WMoS4, sheet, +3% uniaxial strain in its plane, at right angles to a shortest lattice vector, other dimensions held | vdW-DF | calculated E_g^dir: 1.465 eV
HfSn3S8, 2D slab | DFT-PBEsol | electron affinity (EA): 5.83 eV
KLi3GeO4 [P-1], -0.5% biaxial strain in the (001) plane | DFT-PBEsol | V/N: 11.1 Å^3/atom
rhombohedral Mg2SnGeO6 [R3, rhombohedral] | PBE0@PBE | calculated bandgap energy: 5.34 eV
GaP | DFT-PBE | calculated E_g^dir: 1.899 eV; vs measured: smallest direct gap 2.78 eV (zincblende, 300 K)
monoclinic Pd3Cd3Bi2 [Pm, monoclinic] | DFT-PBE | calculated bandgap energy: 0.00 eV
Nb2MoReSeS7, 2D slab, ε_biax = +3% in plane | GFN1-xTB (tight binding) | calculated bandgap energy: 0.00 eV
rhombohedral YGaN2 [R-3m, rhombohedral] | DFT-PBEsol (remark: without LO-TO splitting) | highest optical phonon frequency at Γ: 585 cm-1
YAlO3 [R-3c] | DFT-PBE | relative energy E_rel (reference: Pnma structure): 29.51 meV atom⁻¹
trigonal InGaP2 [P3m1, trigonal], under biaxial strain of -2.25% in the (10-10) plane | DFT (r2SCAN) | calculated E_g^dir: 0.962 eV; vs measured: unstrained Ga0.5In0.5P (alloy, F-43m): band gap 1.98 eV
Au | DFT-PBEsol | C44: 35.45 GPa | melting temperature T_m: 1086 K | ν_H: 0.435 | polycrystalline longitudinal elastic wave velocity v_l: 3.290 km/s | S-wave velocity of the polycrystalline material: 1.113 km/s | Debye temperature from elastic constants: 146.7 K; vs measured: C44 42 GPa (fcc, 298 K), melting point 1063 °C (IPTS 1948 scale, 1 atm), Poisson's ratio 0.42 (fcc, as drawn), longitudinal speed of sound 3240 m/s (293 K, hard-drawn), transverse speed of sound 1.2 km/s (approximate), Debye temperature 165 K (compiled low-temperature limit)
cubic perovskite ScRh3B | DFT-PBE | bulk modulus B_0: 198 GPa
orthorhombic In3NSb2 [Immm, orthorhombic], at 4.5 GPa | r2SCAN+D4 | calculated bandgap energy: 0.00 eV
wurtzite AlSb [P6_3mc, hexagonal], under biaxial strain of -2.25% in the (10-10) plane, other dimensions fixed | DFT-PBEsol | min. optical phonon freq. at Γ (imag. as negative): 35.37 cm-1
MnSnO2Br2 [Pmm2] | vdW-DF-cx | ΔE_f: -1.30 eV/atom
CdCl2 [R-3m], on the lattice of CdBr2 | PBE+D3(BJ) (remark: without LO-TO splitting) | highest optical phonon frequency at Γ: 201 cm-1
rhombohedral InGaAsSb [R3m, rhombohedral], under biaxial strain of -4.5% in the (0001) plane | PET-MAD-S 1.6 (machine-learned potential) | V/N: 27.0 Å^3/atom
Fe2PBr [P4mm], spins alternating (001) planes | PBE+D3(BJ) | length of lattice vector a: 3.480 Å | length of lattice vector c: 5.815 Å | density: 5.247 g/cm³ | average distance from each atom to its closest neighbor: 2.337 Å
tetragonal NbTaSi2 [P4/mmm, tetragonal] | DFT-PBEsol | Debye temperature from elastic constants: 369.3 K
tetragonal ZrSiS [P4/nmm, tetragonal] | DFT-PBEsol | V/N: 16.6 Å^3/atom; vs measured: volume 16.95 Å³/atom (diffraction)
hexagonal Mn2SbPb [P-6m2, hexagonal], under biaxial strain of +1% in the (0001) plane | MS2 | N(E) within ~0.2 eV of E_F: 0.424 states/eV per atom | average electron speed at the Fermi level: 6.046 10⁵ m/s | spin polarization near E_F: 2.50 % | largest local magnetic moment (spin contribution): 3.551 Bohr magnetons
zinc-blende AlP [F-43m], +1.5% biaxial strain in the (001) plane | DFT-PBE | min. optical phonon freq. at Γ (imag. as negative): 418.0 cm-1 | mean high-frequency relative permittivity: 8.165 | long-wavelength index of refraction (isotropic average): 2.857 | birefringence Δn (n_e − n_o): -0.028; vs measured: unstrained AlP (F-43m): electronic permittivity 7.5 (300 K); unstrained AlP (zincblende, F-43m): refractive index 3 (at 500 nm)
trigonal SiSbI [P3m1, trigonal] | DFT (LDA) (remark: doubtful: it includes the strain energy of another functional's geometry) | ΔE_f: -0.07 eV/atom
rhombohedral H2TaNbS6 [R3, rhombohedral] | DFT (LDA) | V/N: 15.5 Å^3/atom